Simulation summary

crystal	symmetry	system	experiment	functional	remark	result
Zr2CN	P4/mmm	-3% [001] uniaxial strain	-	MACE-MPA-0 (machine-learned potential)	without LO-TO splitting	highest zone-center phonon 487 cm-1
ScBN2	Amm2	-	-	DFT (LDA)	-	volume 9.2 Å³/atom
CsYCr2O6	P4/mmm	-	-	PET-OMat-S (machine-learned potential)	-	elastic constant C44 73.41 GPa
β-MgPd3	-	-	-	MACE-MPA-0 (machine-learned potential)	without LO-TO splitting	highest zone-center phonon 229 cm-1
Pt4GeSi3	R3m	-	-	DFT-PBE	-	volume 15.6 Å³/atom
FePtNi	P3m1	+0.8% biaxial strain in the (11-20) plane	-	DFT-PBEsol	-	volume 12.7 Å³/atom
BaTaNb2O6	Amm2	-	-	DFT-PBEsol	-	density of states within about 0.2 eV of the Fermi level 0.325 states/eV per atom
NaBaZrBiO6	F-43m	+2.4% equibiaxial strain in (001)	-	DFT-PBE	doubtful	hole mass (harmonic mean over directions) 1.526 m_e
WSSe	P-3m1	-1% [11-20] uniaxial strain	-	PBE+D3(BJ)	-	volume 18.5 Å³/atom
La2RuAlO6	P4/mmm	at 6 GPa	-	DFT-PBEsol	-	lattice constant a 3.819 Å; lattice constant c 7.636 Å; density 7.483 g/cm³; mean distance to the nearest neighbour 2.042 Å; shortest distance from Al to its first shell of neighbours 1.834 Å; longest distance from Al to its first shell of neighbours 1.909 Å
monoclinic InGaO3	-	+3% equibiaxial strain in (001)	unstrained InGaO3 (β-Ga2O3 type, C2/m): band gap 3.3 eV (approximate)	GLLB-SC	-	computed band gap 3.36 eV
SnGeSe2	P4mm	-	-	DFT-PBE	doubtful: the gap is so narrow that the bands may be crossed or inverted	computed band gap 0.06 eV
lead telluride	-	sheet	-	DFT-PBE	-	computed smallest direct gap 0.886 eV
GeSiO4	P21	+1.5% biaxial strain in the (001) plane	-	DFT-PBEsol	doubtful	mean distance to the nearest neighbour 1.678 Å; shortest distance from Ge to its first shell of neighbours 1.759 Å; longest distance from Ge to its first shell of neighbours 1.772 Å
LiSbS2	R-3m	-	-	PET-MAD-S 1.6 (machine-learned potential)	-	elastic constant C44 25.23 GPa; Poisson's ratio (Hill average) 0.245; longitudinal speed of sound in a polycrystal 4.579 km/s; transverse speed of sound in a polycrystal 2.660 km/s; elastic Debye temperature 321.8 K
GeSnO3	Pm-3m	-	-	DFT-PBEsol	-	volume 12.9 Å³/atom
GaAlN2	P3m1	+1% equibiaxial strain in (0001)	-	DFT-PBEsol	-	volume 11.1 Å³/atom
NbWSe4	P-6m2	+3.6% equibiaxial strain in (0001)	-	DFT-r2SCAN	-	computed band gap 0.00 eV
Al4Nb3C6	R-3m	-	-	TPSS	-	density of states within about 0.4 eV of the Fermi level 0.261 states/eV per atom
Ni3In2Bi2	C2/m	+1.5% equibiaxial strain in (100)	-	DFT-PBEsol	-	volume 19.2 Å³/atom
Rb2CdSnIBr5	Pmmm	-	-	PET-OMat-S (machine-learned potential)	without LO-TO splitting	highest zone-center phonon 141 cm-1
GeSi3C4	P3m1	-	-	HSE06@PBE	-	computed band gap 2.92 eV
TaMnNiAl	F-43m	-	-	DFT-PBE	-	density of states at the Fermi level 0.810 states/eV per atom; mean Fermi velocity 2.909 10⁵ m/s; shear modulus (Hill average) 68.60 GPa; Young's modulus (Hill average) 184.5 GPa; elastic constant C11 243.0 GPa; elastic constant C12 175.7 GPa
Co5Ni3Al18	Cm	-	-	DFT-PBE	-	formation energy -0.48 eV/atom
Ba3SiO	Pm-3m	-	-	DFT-PBE	doubtful	shear modulus (Hill average) 24.94 GPa; Young's modulus (Hill average) 61.75 GPa; elastic constant C11 78.72 GPa; elastic constant C12 19.52 GPa; elastic constant C44 22.25 GPa; Poisson's ratio (Hill average) 0.238
CoMo3	R-3m	-	-	DFT-r2SCAN	not the ground state	density of states within about 0.4 eV of the Fermi level 0.919 states/eV per atom; largest spin moment on one atom 1.865 μB
In3AlN4	R3m	-	-	DFT-PBEsol	doubtful: the gap is so narrow that the bands may be crossed or inverted	computed band gap 0.08 eV
PbLaSn2O6	R32	-	-	DFT-PBE	-	density of states within about 0.2 eV of the Fermi level 0.137 states/eV per atom
Mg3ZnO4	Cmmm	-	-	PBE+D3	-	lowest optical phonon at the zone centre (negative if imaginary) 154.5 cm⁻¹
LaY2LuO6	Pm	[001], [010] shear strain component = +2.25%	-	DFT-PBEsol	-	mean distance to the nearest neighbour 2.246 Å; shortest distance from La to its first shell of neighbours 2.295 Å; longest distance from La to its first shell of neighbours 2.745 Å
WMoN2	P63/mmc	-	-	DFT-PBE	-	elastic constant C33 757.5 GPa; elastic constant C44 204.7 GPa
GaAl2N3	P3m1	P3m1 order with 17% unlike pairs	GaAl2N3 (alloy, P63mc): band gap 4.87 eV (film, optical transmittance and reflectance)	DFT-PBEsol	-	computed smallest direct gap 2.910 eV